| compound | symmetry | case | functional | result | experiment |
|---|---|---|---|---|---|
| Hf$_{5}$Al$_{2}$C$_{3}$ | R$\bar{3}$m, rhombohedral | under biaxial strain of +1% in the (0001) plane | DFT (PBE) | cell parameter a 3.320 angstrom; lattice parameter c 50.85 angstrom; density 10.08 g/cc; mean nearest-neighbor separation 2.423 angstrom; shortest bond length from Al to its first coordination sphere 3.017 angstrom; distance from aluminum to the furthest atom in its first coordination sphere 3.320 angstrom | - |
| K$_{2}$NaCl$_{3}$ | I4/mmm, tetragonal | under biaxial strain of -2% in the (001) plane | PBE+D3(BJ) | calculated lowest direct bandgap 5.136 eV | - |
| ZrGeSi2O8 | P2/m | - | rigid-ion Morse (force field) | minimum optical phonon frequency ω$_{min}$ at the Γ point (imaginary modes negative) -154.5 cm^-1 | - |
| orthorhombic TaW2ReSe8 | Pmm2 | - | PBE+D3(BJ) | density of electronic states g(E) within roughly 0.4 eV on either side of the Fermi level 0.378 states/eV per atom; spin polarization near the Fermi level 4.13 % | - |
| La2Mn3Al9 | Cmcm | - | DFT (PBE) | largest single-site spin moment (m$_{max}$) 2.640 μ_B | - |
| rutile (TiO$_{2}$) | - | - | SCAN | atomic volume 10 A^3/atom | volume 10.39 Å³/atom (diffraction) |
| La$_{4}$NiGa$_{12}$ | Im$\bar{3}$m, cubic | - | DFT (PBE) | largest single-site spin moment (m$_{max}$) 0.000 μ_B | - |
| V3Nb3CN5 | Cm | - | DFT (r2SCAN) | density of electronic states g(E) within roughly 0.4 eV on either side of the Fermi level 0.383 states/eV per atom | - |